Calculated properties

We ran r²SCANh on LiMgP7 in P2_13 and found that its net magnetization is 0.00 μ_B/atom. We ran DFT (PBE) on Nb5AuGaB in Fmmm and found that its net magnetization is 0.00 μ_B/atom. We ran r2SCAN meta-GGA on Ba2SrSb2 in P3m1 and found that its net magnetization is 0.00 μ_B/atom. When Fe4SiP in P-6 is calculated with r2SCAN meta-GGA, the net magnetization is 1.31 μ_B/atom. When TiCrB in P-62m is calculated with r2SCAN meta-GGA, the net magnetization is 0.49 μ_B/atom. We ran r²SCAN+rVV10 on BrF in Cmc21 and found that its net magnetization is 0.00 μ_B/atom. We ran r²SCAN+D4 on VOIBr6 in P-1 and found that its net magnetization is 0.00 μ_B/atom. When YFe6Ga6 in Immm is calculated with r2SCAN meta-GGA, the net magnetization is 1.01 μ_B/atom. Experiment gives YFe6Ga6 (alloy, I4/mmm) a saturation moment per atom of 0.6615 μB (magnetization). We ran DFT (PBE) on ErOBr in P4/nmm (remark: 4f moments left out) and found that its net magnetization is 0.00 μ_B/atom. When SrMn4Bi3Te2 in P-6m2 is calculated with r2SCAN meta-GGA (remark: the magnetic order is undecided), the net magnetization is 1.70 μ_B/atom. When Ba2CdSi2O7 in P-42_1m is calculated with r2SCAN meta-GGA, the net magnetization is 0.00 μ_B/atom. When TlSbSe2 in P21/c is calculated with r2SCAN meta-GGA, the net magnetization is 0.00 μ_B/atom. When TaOI2 in C2/m is calculated with DFT (PBE), the net magnetization is 0.00 μ_B/atom. When ScAuGe in P6_3/mmc is calculated with DFT (PBE), the net magnetization is 0.00 μ_B/atom. When Rb2Ba2Te3 in I2_13 is calculated with r²SCAN+rVV10, the net magnetization is 0.00 μ_B/atom. When KNa2Sb in Fm-3m is calculated with r2SCAN meta-GGA, the net magnetization is 0.00 μ_B/atom. When Na12BaSr4 in P-6m2 is calculated with r2SCAN meta-GGA, the net magnetization is 0.00 μ_B/atom. We ran r2SCAN meta-GGA on LiAlTcO4 in Imm2 and found that its net magnetization is 0.00 μ_B/atom. When LiSr2AlGe2 in P-6m2 is calculated with r2SCAN meta-GGA, the net magnetization is 0.00 μ_B/atom. When RaSr2TeO6 in Imm2 is calculated with r2SCAN meta-GGA, the net magnetization is 0.00 μ_B/atom. When MnFeO(PO4) in C2/c is calculated with r2SCAN meta-GGA, the net magnetization is 0.00 μ_B/atom. We ran r2SCAN meta-GGA on MgMnAl2O6 in R3 and found that its net magnetization is 0.30 μ_B/atom. We ran r2SCAN meta-GGA on Yb2AlGe2 in P4/mbm and found that its net magnetization is 0.00 μ_B/atom. We ran DFT (PBE) on Na2WO4 in Fddd and found that its net magnetization is 0.00 μ_B/atom. We ran r2SCAN meta-GGA on Fe3Co4As in Im-3m and found that its net magnetization is 2.02 μ_B/atom. When RbTl2AlF6 in Fm-3m is calculated with r²SCAN0, the net magnetization is 0.00 μ_B/atom. We ran r2SCAN meta-GGA on KCu2NbSe4 in Ama2 and found that its net magnetization is 0.00 μ_B/atom. When Na2MgTl6 in P6_3/mcm is calculated with r2SCAN meta-GGA, the net magnetization is 0.00 μ_B/atom. We ran r2SCAN meta-GGA on CeIrGa in P4/nmm and found that its net magnetization is 0.42 μ_B/atom. We ran r2SCAN meta-GGA on Ca3LaSbTe3 in P4/nmm and found that its net magnetization is 0.00 μ_B/atom. When CsFeO2 in Cmce is calculated with DFT (PBE), the net magnetization is 0.00 μ_B/atom. We ran DFT (PBE) on La9Mn2I8 in P-3m1 and found that its net magnetization is 0.00 μ_B/atom.